{"compound": "wurtzite cadmium(II) selenide", "method": "optB86b-vdW", "theoretical minimum vertical gap between the valence and conduction bands [eV]": 0.48, "lab value": "band gap = 1.74 eV (hexagonal)"}
{"compound": "zinc blende magnesium sulphide", "method": "PBE0", "theoretical minimum vertical gap between the valence and conduction bands [eV]": 5.21}
{"compound": "bismuth silicon oxide", "space_group": "I23", "system": "on the r2SCAN structure", "method": "G₀W₀@r²SCAN", "theoretical minimum vertical gap between the valence and conduction bands [eV]": 4.16}
{"compound": "Rb(H2SeO3)(HSeO3)", "space_group": "P2_12_12_1", "method": "r²SCANh", "theoretical minimum vertical gap between the valence and conduction bands [eV]": 5.56, "lab value": "optical gap = 4.84 eV (single crystal, 293 K, optical absorption edge)"}
{"compound": "ruthenium oxide", "space_group": "Pa-3", "method": "PBE0", "theoretical minimum vertical gap between the valence and conduction bands [eV]": 2.22}
{"compound": "rock salt rubidium chloride", "space_group": "Fm-3m", "method": "r²SCANh", "theoretical minimum vertical gap between the valence and conduction bands [eV]": 6.25, "lab value": "band gap = 8.3 eV"}
{"compound": "osmium sesquisilicide", "space_group": "Pbcn", "method": "HSE06+D3", "theoretical minimum vertical gap between the valence and conduction bands [eV]": 1.49, "lab value": "band gap = 2.3 eV (orthorhombic)"}
{"compound": "chromium(III) bromide", "space_group": "R-3", "method": "r²SCAN+U+rVV10", "theoretical minimum vertical gap between the valence and conduction bands [eV]": 2.12, "lab value": "optical gap = 1.68 eV (4.2 K, optical absorption)"}
{"compound": "stibnite antimony(III) sulfide", "space_group": "Pnma", "method": "HSEsol", "theoretical minimum vertical gap between the valence and conduction bands [eV]": 1.90, "lab value": "smallest direct gap = 1.72 eV (single crystal, optical absorption)"}
{"compound": "Dy3Ga5O12", "space_group": "Ia-3d", "method": "PBE0", "remark": "4f levels left out", "theoretical minimum vertical gap between the valence and conduction bands [eV]": 6.01}
{"compound": "potassium lead chloride", "space_group": "P2_1/c", "system": "on the r2SCAN+rVV10 structure", "method": "DD-RSH-CAM with spin-orbit coupling", "remark": "it relaxed far from the starting structure", "theoretical minimum vertical gap between the valence and conduction bands [eV]": 5.12, "lab value": "band gap = 4.79 eV (monoclinic)"}
{"compound": "Nowotny–Juza LiCdP", "method": "revPBE", "theoretical minimum vertical gap between the valence and conduction bands [eV]": 0.59, "lab value": "band gap = 1.3 eV (half-Heusler)"}
{"compound": "tetragonal potassium dioxide", "space_group": "I4/mmm", "method": "HSE06", "theoretical minimum vertical gap between the valence and conduction bands [eV]": 2.61}
{"compound": "lithium nitrate", "space_group": "R-3c", "method": "AM05", "theoretical minimum vertical gap between the valence and conduction bands [eV]": 3.46}
{"compound": "Rb2Zn3(SeO3)4", "space_group": "P2_1/c", "system": "on the r2SCAN structure", "method": "B3LYP", "theoretical minimum vertical gap between the valence and conduction bands [eV]": 6.01}
{"compound": "defect chalcopyrite zinc selenogallate", "system": "on the r2SCAN structure", "method": "G₀W₀@r²SCAN", "theoretical minimum vertical gap between the valence and conduction bands [eV]": 2.93, "lab value": "band gap = 2.2 eV (defect chalcopyrite, 298 K, approximate)"}